First-principles data

| compound | symmetry | system | observed | theory | result |
|---|---|---|---|---|---|
| BaSr₂Ca₄ | P3m1 | - | - | r2SCAN | cell parameter a 4.102 Å; c 23.84 Å |
| CrB-type ScSi | Cmcm | - | a = 3.988, b = 9.882, c = 3.659 Å (powder, experimental cell quoted from ICSD 42946, on the paper's own axes) | r2SCAN | cell parameter a 3.992 Å; unit cell dimension b 9.894 Å; c 3.662 Å |
| LaIr2CoAl4 | R-3m | Ru substituting for Ir, 1 in 8 | - | r2SCAN | cell parameter a 4.170 Å; c 26.96 Å; mean dopant-site bond length (CN = 7) 2.520 Å; relative change in volume per atom -0.001 % |
| Ti₂ZnN MAX phase | - | point defect Nb_Ti, 1 in every 16 substituted | - | r2SCAN | cell parameter a 3.008 Å; c 13.34 Å; mean dopant-site bond length (CN = 3) 2.150 Å; relative change in volume per atom 0.489 % |
| TiIr₄Zn₂Ga | P4/mmm | point defect Hf_Ti, 1 in every 4 substituted | - | r2SCAN | cell parameter a 4.283 Å; c 6.100 Å; mean dopant-site bond length (CN = 8) 2.693 Å; relative change in volume per atom 1.222 % |
| Mg₃ZrCu₈ | P3m1 | point defect Zn_Cu (site 1 of 4), 1 in every 24 substituted | - | r2SCAN | cell parameter a 4.955 Å; c 8.032 Å; mean dopant-site bond length (CN = 6) 2.490 Å; relative change in volume per atom 0.432 % |
| MnRuIrGe | F-43m | - | - | PBEsol | cell parameter a 5.982 Å |
| Ag2GeTe3 | Cm | - | - | PBEsol | cell parameter a 7.661 Å; unit cell dimension b 13.10 Å; c 4.455 Å |
| Au7Ag3 | C2/m | Cd substituting for Ag (next to 2 Ag and 10 Au), 6.67% Cd | - | r2SCAN | cell parameter a 14.87 Å; unit cell dimension b 4.113 Å; c 5.811 Å; mean dopant-site bond length (CN = 12) 2.921 Å; relative change in volume per atom 0.228 % |
| Mg2Pt6B | Fm-3m | Cd substituting for Mg, 1 in 8 | - | r2SCAN | cell parameter a 8.097 Å; mean dopant-site bond length (CN = 12) 2.890 Å; relative change in volume per atom 0.542 % |
| HfMoSb | I4/mmm | Re substituting for Mo, 10% Re | - | r2SCAN | cell parameter a 4.372 Å; c 13.22 Å; mean dopant-site bond length (CN = 12) 2.904 Å; relative change in volume per atom -0.216 % |
| AlIn3As4 | P-43m | - | - | r2SCAN | cell parameter a 5.994 Å |